CCSD(T)//ωB97X-D3(BJ) predicts that the removal of one oxygen atom from an isolated Si(O)H molecule to leave SiH (remark: not checked against measurements) has a D_0 of 5.96 eV.

RPBE//r²SCAN+rVV10 gives the reaction La* + 3 F* + 2 HI(g) → La vacancy + LaFI2(g) + 2 HF(g) at a top La atom (originally bonded to 9 F) on LaF3(0001) (1.33 nm² cell) (remark: r2SCAN+rVV10 missed its lab check on which materials etch) a ΔE_rxn per atom removed (overall reaction) of 3.27 eV.

RPBE predicts that Cu2Cd Laves phase (P63/mmc) (remark: not checked against measurements) has an EPC constant λ of 0.301, an electron–phonon transport coupling parameter λ_tr for current along a of 0.292, a transport electron-phonon coupling constant λ_tr along c of 0.301 and a logarithmic average phonon frequency ω_log of 10.9 meV.

ωB97M-V//ωB97X-D3(BJ) predicts that the gas-phase dissociative electron attachment e⁻ + Htriaz → CH3CHNNNHCH(CH3)2⁻ + CH3 (parent molecule: 1,3-diisopropyltriazene) (remark: not checked against measurements) has a thermodynamic threshold energy at 0 K of 2.33 eV.

r²SCAN-D4//ωB97X-D3(BJ) predicts that the gas-phase dissociative electron attachment e⁻ + SbH2(iPr) → SbH2⁻ + iPr (remark: not checked against measurements) has a thermodynamic threshold energy at 0 K of 0.59 eV.

r²SCAN+rVV10 predicts that the Pd(111)/Pca2_1-Hf0.5Zr0.5O2(111)/Pd(111) junction in short circuit (film thickness 6 cation planes, ordered cation arrangement, misfit strain taken up by fcc Pd, sharp interfaces, no domain walls, P measured from cubic fluorite and directed away from the interface at plane 1) (remark: not checked against measurements) has a Bader charge averaged over the cations in cation plane 1 of 2.62 e, a Bader charge averaged over the cations in cation plane 2 of 2.67 e, a Bader charge averaged over the cations in cation plane 3 of 2.67 e, a Bader charge averaged over the cations in cation plane 4 of 2.67 e, a Bader charge averaged over the cations in cation plane 5 of 2.67 e and a Bader charge averaged over the cations in cation plane 6 of 2.56 e.

rev-vdW-DF2 on r²SCAN+rVV10 geometries gives Hf adatom on free-standing monovacancy graphene (one C atom missing) (remark: not checked against measurements; leaving the opening costs more) a through-sheet diffusion barrier from where the atom lands of 5.14 eV.

rev-vdW-DF2 gives the AlH adsorbate on the Al/Ir-terminated IrAl(110) facet (remark: some starts fell apart, so it may be short-lived) a d(Al_ads–Ir_surf), shortest of 2.46 angstrom, a shortest aluminum-aluminum bond from adsorbate to surface of 2.90 angstrom and an aluminum–hydrogen bond length in the adsorbate of 1.59 angstrom.

DD-PBE0 on HSE06 geometries predicts that the C interstitial in gallium(III) arsenide (GaAs) (charge 0, spin 1, about Cs symmetry, nucleus: Ga with 1 C at 1.97 Å and 3 As at 2.43 to 2.54 Å, 1.97 Å from the atom with the most spin, the higher in isotropic coupling's size of 2 such) has an atomic spin population (Voronoi partitioning) of 0.027 electrons.

LAK on r²SCAN geometries predicts that an O atom (bonded to 1 In, 1 Ga and 1 Zn; 2.76 Å from the defect) at an O vacancy holding two H (charge +2; as one H on metal and a hydroxyl; the missing O was bonded to 2 In, 1 Ga and 1 Zn; nearest metals Zn at 2.0 Å, Ga at 2.1 Å, In at 2.5 Å, In at 2.9 Å and Ga at 3.2 Å) in amorphous In-Ga-Zn oxide (In:Ga:Zn = 1:2:1) (remark: such values missed their lab check; a learned potential made the glass) has a ¹⁷O C_Q of 3.99 MHz.

rev-vdW-DF2 predicts that Ta3B4 (Immm) has a V/N of 10.3 A^3/atom. Measurements on it find a volume of 10.30 Å³/atom (diffraction).

PBE0-D3(BJ)//ωB97X-D3(BJ) gives the gas-phase dissociative ionization e⁻ + NbBr2 → NbBr + Br⁺ + 2 e⁻ (remark: not checked against measurements) a thermodynamic threshold energy at 0 K of 16.04 eV.

DFT (LDA) predicts that tetragonal (P42/nmc) Hf0.5Zr0.5O2 with Lu on 6.25% of the cation sites and compensating vacancies on 1.56% of the O sites (clamped to the polar phase's (111) plane at -2% biaxial strain, in its own lowest orientation, one quasi-random Hf15Zr15Lu2O63 cell) (remark: not checked against measurements) has a smallest pseudocubic lattice constant of 5.012 angstrom, a pseudocubic lattice parameter b_pc, with a_pc ≤ b_pc ≤ c_pc of 5.018 angstrom and a longest pseudocubic lattice constant of 5.103 angstrom.

r²SCAN + SOC + Boltzmann transport with a constant relaxation time predicts that orthorhombic LuOsB2 (Pnma) (r2SCAN-optimized geometry with lattice parameters b < a < c) (remark: the same calculation in r2SCAN missed its lab check on Hall coefficients for a constant mean free path; a component's sign depends on the scattering that is assumed) has a normal Hall coefficient at 295 K (low field along a, negative for n-type conduction) of -13.2 ×10⁻¹⁰ m³/C, an ordinary R_H (B ∥ b, B → 0, 295 K) of 6.29 ×10⁻¹⁰ m³/C, a weak-field ordinary Hall constant at 295 K for a c-axis field (positive if hole-like) of -11.9 ×10⁻¹⁰ m³/C and an orientationally averaged weak-field ordinary Hall coefficient at 295 K of -6.28 ×10⁻¹⁰ m³/C.

DFT (r2SCAN) gives Zn/Si co-substituted wurtzite AlN with cation-site fractions of 8.33% Zn and 8.33% Si ((0001) epitaxial film, biaxial strain of +3%, alloy modelled by one Al40Zn4Si4N48 SQS, spatially uniform P reversal passing through hexagonal BN-like layers) (remark: not checked against measurements) a switching barrier E_b of 257.2 meV per formula unit, a relative energy of the reversed state (initial state = 0, dopants not redistributed) of 0.9 meV per formula unit and a P_sp (half the switching charge along c) of 122.9 μC/cm².

rev-vdW-DF2 predicts that Ru(CO)4 adsorbed on Al-terminated RuAl(100) precovered with 3.7 C2H5 per nm² (1.07 nm² cell) (remark: this method missed its lab check on clean surfaces; it may split as it lands) has a ΔE_ads (negative for stable adsorption) of -2.33 eV and an adsorption energy relative to that on the clean surface (positive = destabilized) of 0.74 eV.

r²SCAN with HSE06 band edges gives Cu on Ti's site in tetragonal PbTiO3 (P4mm) (in the growth that favours it most, with chemical potentials relative to the elements of -0.47 eV for Cu and -8.05 eV for Ti) (remark: not checked against measurements) a formation energy in the -1 charge state with the Fermi level at the valence band maximum of 2.59 eV, a formation energy in the -2 charge state with the Fermi level at the valence band maximum of 3.28 eV, a formation energy in the -3 charge state with the Fermi level at the valence band maximum of 5.36 eV and a defect formation energy with E_F halfway between the VBM and CBM of 0.22 eV.

DFT (r2SCAN) gives Ta (Im-3m) (under a constant hydrostatic pressure of 8 GPa, in tension along [111], other stresses relaxed, stress and strain counted from the hydrostatic state) a strain perpendicular to both the pulling direction and [1-10] at 12.5% axial extension of -4.2 %, a strain perpendicular to both the pulling direction and [1-10] at 15% axial extension of -4.8 %, a strain perpendicular to both the pulling direction and [1-10] at 17.5% axial extension of -5.3 % and a strain perpendicular to both the pulling direction and [1-10] at 20% axial extension of -5.8 %.

ωB97M-V//ωB97X-D3(BJ) predicts that gaseous InMe(NEt2)⁺ (cation of: (diethylamido)(methyl)indium) has a ground-state 2S + 1 value of 1.

r²SCAN-D4/SMD//B3LYP-D4 gives the aqueous cleavage of the Si-Cl bond of Si(SiH3)3-Cl (a cluster model of silicon after a halogen's etch) by water (helped by F⁻) (3 additional explicit water molecules, 1 M etchant, direct pathway without adduct formation) (remark: this method missed its lab check; rough, as its top isn't a saddle) a Gibbs free energy barrier at 25 °C (largest rise from the reactants or any preceding minimum, including off-path minima) of 56.8 kJ/mol and a log10 of the pseudo-first-order Eyring rate constant per bond in s⁻¹ at 25 °C and 1 mol/L etchant of 2.9.

hybrid DFT (HSE06) gives an O-on-N substitution paired with a Ge-on-Si substitution in β-silicon nitride (P63/m) (charge 0, spin 1/2, on the N site with 3 Si at a mean 1.73 Å, about Cs symmetry, nucleus: Si with 4 N at 1.71 to 1.76 Å, 2.78 Å from the atom with the most spin, mean of 2 alike) (remark: this charge is never the stable one) an atomic spin population (Voronoi partitioning) of 0.002 electrons and a d-projected spin magnetization within the atom's PAW sphere of 0.001 electrons.

transition-state theory on rev-vdW-DF2//r²SCAN+rVV10 gives the reaction MoO2Br2 → MoO2Br* + Br* at a full inhibitor layer of acetic acid (bound by AcOH → C2H3O* + O* + ½ H2; 3.9 per nm²) on bare Mo(110) (1.54 nm² cell, gas at 10 Pa) (remark: not checked against measurements; an unconfirmed saddle; with estimated vibrations) an Arrhenius parameter E_a for the rate constant from the adsorbed state at 400 °C of 0.21 eV, a log10[k(400 °C)/s⁻¹] for the adsorbed precursor state reacting of 11.7, a lg(k_rev/s⁻¹), T = 400 °C of 10.4 and a log10 of the one-way (forward) rate per site in s⁻¹ at 400 °C, with no reverse reaction of 4.1.

scalar-relativistic ωB97M-V predicts that a pair of neutral F and Mn atoms in vacuum (lowest state found, referenced to the free atoms) (remark: not checked against measurements) has a potential energy of interaction with the atoms 1.5 Å apart of -2.683 eV.

transition-state theory on HSE06-D3(BJ)//r²SCAN+rVV10 predicts that the reaction O-[C3H9Si]* + HfCl4 → O-HfCl3* + [C3H9Si]Cl at a full inhibitor layer of (dimethylamino)trimethylsilane (bound by SiMe3(NMe2) + H* → SiC3H9* + C2H7N; 0.7 per nm²) on methylated amorphous SiO2 with 2.8 Si-CH3/nm² and 1.4 OH/nm² (model of SiOCH) (1.45 nm² slab cell, gas phase at 10 Pa) (remark: not checked against measurements; one patch of a glass that a learned potential made; the slab may have a lower form; with estimated vibrations) has a log10 of the net rate per site in s⁻¹ at 150 °C, for this reaction in the absence of competing ones of -10.4, a log10 of the net rate per site in s⁻¹ at 250 °C, for this reaction in the absence of competing ones of -8.4 and a log10 of the net rate per site in s⁻¹ at 350 °C, for this reaction in the absence of competing ones of -7.0.